According to SCAN, AlAs8B7 (space group Imm2) (remark: doubtful: it includes the strain energy of another functional's geometry) has an E_f of 0.43 eV per atom. According to PBE+U, EuFe6Ge4Si2 (space group Cmcm) has a net spin moment of 0.16 μB/atom. According to MACE-MPA-0 (machine-learned potential), O6SScTi (space group P312) has a frequency of the lowest Γ-point optical mode (negative values denote imaginary frequencies) of 139.7 cm-1. According to DFT-LDA, SSe2TeZn4 (space group Amm2) (remark: doubtful: it includes the strain energy of another functional's geometry) has a ΔE vs. I-42m order of 23.60 meV/atom. In experiments on unstrained FeSi (B20, P213), the band gap is 0.06 eV (approximate value). At the DFT-LDA level, epsilon-FeSi (space group P213) ((001)-plane biaxial strain: +0.8%) (remark: doubtful: the gap is so narrow that the bands may be crossed or inverted) shows a calculated E_gap of 0.11 eV. Measurements on FePd (P4/mmm) find an ordered moment of 3.01 μB (for Fe, extrapolated from room temperature to 0 K, by neutron diffraction). At the r²SCAN level, L10 FePd (ferromagnetic configuration) shows a density of electronic states g(E) within roughly 0.4 eV on either side of the Fermi level of 0.593 states/eV per atom, a DOS spin polarization near EF of -58.51 % and a maximum spin magnetic moment on a single atom of 3.205 μB. According to SevenNet-l3i5 (machine-learned potential), CuNi2PdSn4 (space group P2/m) has a bulk modulus K of 96 GPa. According to GGA-PBE, CrB-type CaSi has a frequency of the lowest Γ-point optical mode (negative values denote imaginary frequencies) of 142.8 cm-1. At the PBEsol+U level, CrNiO4 (space group Pnma) shows a conduction-band effective mass of 4.59 m₀. According to rigid-ion Morse (force field), ordered Ge0.25Si0.75O2 (space group C2/m) ((010)-plane biaxial strain: +2.25%) has an energy relative to the unstrained structure of 10.20 meV/atom and a mean in-plane stress σ∥ (positive = tensile) of 7.927 GPa. According to PET-MAD-S 1.6 (machine-learned potential), KNSr (space group P42/mmc) has an E_f of 0.23 eV per atom. According to PET-MAD-S 1.6 (machine-learned potential), ordered HgS0.5Se0.5 (space group P63mc) has a frequency of the lowest Γ-point optical mode (negative values denote imaginary frequencies) of 18.63 cm-1. According to PBE+D3(BJ), Bi3SbSe3Te3 (space group R3m) (strained +3% in shear between [11-20] and [1-100]) (remark: doubtful: the gap is so narrow that the bands may be crossed or inverted) has a calculated E_gap of 0.14 eV. At the r²SCAN level, La2FeScO6 (space group P4/mmm) (on the lattice of La2FeAlO6) shows a net spin moment of 0.22 μB/atom. According to GFN1-xTB (tight binding), C2N4Ti3V3 (space group C2/m) ((001)-plane biaxial strain: +1.2%) has a volume per atom of 8.7 Å³ per atom. At the GGA-PBE level, AuPdSbSn (space group P3m1) shows a density of electronic states g(E) within roughly 0.2 eV on either side of the Fermi level of 0.418 states/eV per atom and a ⟨vF⟩ of 8.440 10⁵ m/s.